Within GGA-PBEsol, PbSrZr$_2$O$_6$ (Amm2) is found to have an E$_{form}$ of -2.9 eV/atom.
MnRuAs (P-62m) (at 3 GPa) was studied in DFT-LDA, where its average DOS within approximately ±0.2 eV of the Fermi level equals 0.718 states/eV per atom, its spin polarisation in the vicinity of the Fermi level equals -12.80 % and its largest on-site spin moment equals 3.242 μB.
Experiment gives unstrained AgP2 (P21/c) a volume of 18.76 Å³/atom (diffraction). Within PET-MAD-S 1.6 (machine-learned potential), AgP2 (P21/c) (+1% biaxial strain in the (001) plane) is found to have a V/N of 19 Å³/atom.
TiHfCN (P4/mmm) (-0.8% uniaxial strain along [001]) was studied in r2SCAN meta-GGA, where its minimum optical phonon frequency ω$_{min}$ at the Γ point (imaginary modes negative) equals 220.4 cm^-1.
Ga$_2$Al$_2$SbPAs$_2$ (Aem2) was studied in mBJ, where its conduction-band effective mass equals 0.19 m0.
TaVN$_2$ (P$\bar{6}$) (+1.5% uniaxial strain parallel to [1$\bar{1}$00]) was studied in r2SCAN meta-GGA, where its average DOS within approximately ±0.4 eV of the Fermi level equals 0.224 states/eV per atom.
In$_2$ScAlO$_6$ (P4/mmm) was studied in PW91, where its E$_{form}$ equals -1.8 eV/atom.
Ge$_2$As$_2$Te$_5$ (P$\bar{3}$m1) was studied in GLLB-SC, where its calculated bandgap energy equals 0.6 eV.
HgSO4 (Pmn21) (at the lattice parameters of CdSO4) was studied in GGA-PBE, where its average nearest-neighbour interatomic distance equals 1.617 Å and its mean bond length between the Hg site and its 6 nearest neighbours equals 2.464 Å.
ZnSnO$_2$ (P4mm) was studied in RPBE+D3 (remark: doubtful), where its conduction-band effective mass equals 0.32 m0.
In experiments on AlTaO4 (C2/m), the volume is 11.73 Å³/atom (diffraction). Within MACE-MPA-0 (machine-learned potential), AlTaO$_4$ (Cmmm) is found to have a V/N of 11 Å³/atom.
Within r²SCAN+rVV10, Cu4Zn4AsP3 (P-43m) (+1.5% biaxial strain in the (001) plane) is found to have an average DOS within approximately ±0.4 eV of the Fermi level of 0.060 states/eV per atom and a mean in-plane normal stress in the tension-positive convention of 1.437 GPa.